Computed values

DFT (r2SCAN) run on defect chalcopyrite CdIn2Te4 [I-4] finished: average volume per atom = 36 Å^3/atom; vs experiment: volume 34.10 Å³/atom (diffraction)
r2SCANh run on Ru2TiSi [Fm-3m, No. 225] finished: average volume per atom = 13 Å^3/atom
rVV10 run on calcium titanium silicate (CaTiSiO5) [C2/c, No. 15] finished: average volume per atom = 12 Å^3/atom; vs experiment: volume 12.44 Å³/atom (diffraction)
DFT (r2SCAN) run on rhombohedral perovskite caesium germanium iodide finished: average volume per atom = 45 Å^3/atom; vs experiment: volume 42.79 Å³/atom (293 K, diffraction)
SCAN run on yttrium(III) chloride (YCl3) [C2/m, No. 12] finished: average volume per atom = 31 Å^3/atom; vs experiment: volume 31.05 Å³/atom (diffraction)
vdW-DF2 run on half-Heusler TiCoSn finished: average volume per atom = 19 Å^3/atom; vs experiment: volume 18.08 Å³/atom (diffraction)
SCAN run on Th3P4-type La3S4 finished: average volume per atom = 24 Å^3/atom; vs experiment: volume 23.76 Å³/atom (diffraction)
PBE0 run on Cs3Cu2I5 [Pnma, No. 62] finished: average volume per atom = 45 Å^3/atom; vs experiment: volume 42.61 Å³/atom (diffraction)